monoclinic Sc3InAl2N6 (#5), -2% strain applied along the [001] axis
functional: PBEsol
me*: 0.45 m₀

AlSb (F-43m)
functional: PBE
arithmetic mean of the Voigt and Reuss shear moduli: 29.05 GPa
Young's modulus E in the Hill approximation: 72.92 GPa
C11: 76.88 GPa
C12: 35.92 GPa
C44: 36.73 GPa
experiment: shear modulus = 31.9 GPa, Young's modulus = 79.4 GPa (zincblende, isotropic polycrystal average), C11 = 89.4 GPa (ZnS type, single crystal, adiabatic), C12 = 44.2 GPa (single crystal, 298 K, adiabatic), C44 = 41.55 GPa (sphalerite, 300 K, ultrasonic wave propagation)

monoclinic CrNbS2Se2 (#10), -2.4% strain applied along the [010] axis
functional: rev-vdW-DF2
density of states N(E) averaged over approximately EF ± 0.2 eV: 0.449 states/eV per atom
spin polarization around the Fermi energy: 15.65 %
highest spin moment of any atom: 2.337 μB
energy difference ΔE with respect to the unstrained lattice: 4.496 meV atom⁻¹
axial stress under uniaxial loading (tensile positive): -2.890 GPa

MgHg2Zn3Se6 (P31m)
functional: PBEsol
calculated energy band gap: 0.59 eV

α-cristobalite SiO2 (#92), +1.5% biaxial (001) strain at constant perpendicular cell length
functional: PBEsol
energy difference ΔE with respect to the unstrained lattice: 0.727 meV atom⁻¹
⟨σ∥⟩ (tension positive): 0.817 GPa

Hg2STe (P3m1), -0.5% biaxial strain in the (0001) plane
functional: HSE06
calculated energy band gap: 0.00 eV

hexagonal HfZrN2 (#187)
functional: RPBE
density of states N(E) averaged over approximately EF ± 0.2 eV: 0.253 states/eV per atom

monoclinic GaAl3Sb2As2 (#6), +1% strain applied along the [010] axis
functional: PET-OMat-S (machine-learned potential)
remark: without LO-TO splitting
ω_max(Γ): 338 cm^-1

trigonal PdNi3Si2 (#164), pressurized to 4.5 GPa
functional: PBE
density of states N(E) averaged over approximately EF ± 0.2 eV: 0.541 states/eV per atom

Co2SiGe (P4/mmm), +2% uniaxial strain along [110]
functional: r2SCAN
calculated energy band gap: 0.00 eV

hexagonal SrGa2P2 (#194), cell parameters taken from CaGa2P2
functional: PET-OMAD-S (machine-learned potential)
C44: 51.70 GPa
Poisson's ratio (Voigt–Reuss–Hill average): 0.245
speed of sound (longitudinal, polycrystalline): 5.580 km s⁻¹
polycrystalline transverse sound velocity: 3.241 km s⁻¹
θD^el: 391.0 K

tetragonal YTaAg3Ga3 (#115)
functional: PET-OMAD-S (machine-learned potential)
E_f: -0.14 eV atom⁻¹

hexagonal NaLiBa2As2 (#189), +3% biaxial (10-10) strain at constant perpendicular cell length
functional: HSE06@PBE
calculated minimum vertical band gap: 1.368 eV

Ru4Ir (I4/mmm)
functional: PET-OMat-S (machine-learned potential)
E_f: 0.06 eV atom⁻¹

monoclinic Zn5Se2Te3 (#12)
functional: r2SCAN
E_f: -0.33 eV atom⁻¹

tetragonal ScInAl2N4 (#82), biaxially strained by +1% in the (001) plane
functional: PBE
lowest optical phonon frequency at Γ (imaginary shown as negative): 187.4 cm^-1
relative permittivity εr (electronic contribution, averaged over directions): 6.042
static refractive index n(0) averaged over directions: 2.458
optical birefringence (extraordinary minus ordinary): -0.058

orthorhombic Pb3VN3 (#63)
functional: PBEsol
mass density: 9.358 g cm⁻³
⟨dNN⟩: 2.092 Å
lattice parameter a: 8.612 Å
unit cell dimension b: 10.94 Å
c-axis length: 5.382 Å
avg. NN distance at the Pb site (5 neighbors): 2.747 Å

alpha-GaAsO4
functional: LDA
remark: doubtful
directional harmonic mean hole mass ⟨1/mh*⟩⁻¹: 6.547 m₀

AlB5P6 (Amm2)
functional: LDA
remark: doubtful: it includes the strain energy of another functional's geometry
E_f: 0.14 eV atom⁻¹

cubic Y4Sb2Te3 (#215), pressurized to 4 GPa
functional: PBE0
calculated energy band gap: 0.00 eV

monoclinic TiSiO4 (#3), +0.75% strain applied along the [010] axis
functional: r2SCAN
largest Ti–ligand distance in the first coordination shell: 1.819 Å

tetragonal B7N6As (#119)
functional: PBE
remark: doubtful: it includes the strain energy of another functional's geometry
E_f: -0.72 eV atom⁻¹

tetragonal ZrTiN2 (#123)
functional: PBEsol
C13: 121.9 GPa
C44: 137.3 GPa
Poisson's ratio (Voigt–Reuss–Hill average): 0.244
speed of sound (longitudinal, polycrystalline): 8.823 km s⁻¹
polycrystalline transverse sound velocity: 5.135 km s⁻¹
θD^el: 770.0 K

Ag2Sb2S3Te3 (Cm)
functional: PBE
lattice parameter a: 10.30 Å
unit cell dimension b: 8.257 Å
c-axis length: 8.071 Å
mass density: 5.233 g cm⁻³
⟨dNN⟩: 2.589 Å
β angle of the conventional unit cell: 119.9 deg